Calculated properties

Formula & Symmetry & System & Theory & Remark & Result & lab value \\
\hline
WFe$_4$ & I4/m, #87 & - & PET-OMat-S (machine-learned potential) & - & elastic constant C44 140.4 GPa; Poisson's ratio (Hill average) 0.262; longitudinal speed of sound in a polycrystal 4.592 km/s; transverse speed of sound in a polycrystal 2.607 km/s; elastic Debye temperature 381.6 K & - \\
C18H12P4 & P-1 & at 1 GPa & DFT-LDA & - & calculated smallest direct gap 0.785 eV & - \\
VSnS$_3$Se & Ima2, #46 & +2% biaxial strain in the (001) plane & GGA-PBEsol & - & lattice constant a 7.908 Å; lattice constant b 10.49 Å; lattice constant c 6.479 Å; density 4.261 g/cm³; mean distance to the nearest neighbour 2.405 Å; shortest distance from Se to its first shell of neighbours 2.537 Å & - \\
Sc$_2$C & P-3m1, #164 & at 16 GPa & HSE & - & calculated band gap 0.00 eV & - \\
C$_3$H$_5$N$_9$ & P-1, #2 & +1.5% biaxial strain in the (001) plane & HSEsol & - & calculated band gap 4.58 eV & - \\
FeCoSi & Pnma & at 2.5 GPa & HISS & - & calculated band gap 0.00 eV & - \\
Ti3HfO & Pm-3m & - & r²SCAN & - & density 7.458 g/cm³; mean distance to the nearest neighbour 2.286 Å; lattice constant a 4.222 Å; mean distance from the Hf site to its 12 nearest neighbours 2.986 Å & - \\
2H-LiTaS$_2$ & - & -1.5% uniaxial strain along [1-100] & r²SCAN & - & lattice constant a 3.313 Å; lattice constant c 12.94 Å; density 6.744 g/cm³; mean distance to the nearest neighbour 2.491 Å; shortest distance from S to its first shell of neighbours 2.480 Å; longest distance from S to its first shell of neighbours 2.541 Å & - \\
Cd$_5$SnSe$_4$Te$_2$ & Pmm2, #25 & - & GGA-PBEsol & - & density of states within about 0.4 eV of the Fermi level 0.327 states/eV per atom & - \\
Ag7Zr6F31 & R-3 & - & HSE & - & calculated band gap 4.91 eV & - \\
K$_2$NaSbO$_4$ & I-4, #82 & - & B1WC & - & volume 18.3 Å³/atom & - \\
YAg$_2$Ga$_2$ & I4/mmm, #139 & at 2.5 GPa & r²SCAN & - & volume 19.0 Å³/atom & - \\
CB4Cl6O & R3m & at 4 GPa & rVV10 & - & volume 17.5 Å³/atom & CB4Cl6O (R3m) at ambient pressure: volume 22.69 Å³/atom (292 K, diffraction) \\
NbAlF3 & Pm-3m & - & LDA (VWN) & - & density of states within about 0.2 eV of the Fermi level 1.257 states/eV per atom & - \\
RuPd$_3$Ge$_2$Si$_2$ & P4mm, #99 & - & r²SCAN & - & magnetic moment 0.07 μB/atom & - \\
CSe2 & Pbcn & at 6 GPa & HSE06+D3(BJ) & - & electron effective mass 0.51 m_e & - \\
K2MnCl4Br2 & I4/mmm & -1.2% uniaxial strain along [001] & evGW0@r2SCAN & - & calculated band gap 2.99 eV & - \\
LuB$_2$C$_2$ & P4/mbm, #127 & +1.5% shear strain between [110] and [001] & WC & - & density of states within about 0.2 eV of the Fermi level 0.160 states/eV per atom & - \\
Mg$_4$HgS$_4$Te & Cm, #8 & - & r²SCAN & - & electron effective mass 0.25 m_e & - \\
C$_2$HCl$_5$ & Pnma, #62 & at 1 GPa & DFT-LDA & - & calculated band gap 4.53 eV & - \\
La4GeTeSe2 & I4/mmm & - & HSE & doubtful: it includes the strain energy of another functional's geometry & formation energy -1.86 eV/atom & - \\
V$_2$CoNiSi$_2$ & P-4m2, #115 & +1% biaxial strain in the (001) plane & mBEEF & doubtful & spin polarisation near the Fermi level 91.18 % & - \\
WRhNi2 & P4/mmm & on the lattice of TaRhNi2 & GGA-PBEsol & - & calculated band gap 0.00 eV & - \\
AgSeO3 & C2/m & - & DFT-LDA & - & volume 14.1 Å³/atom & - \\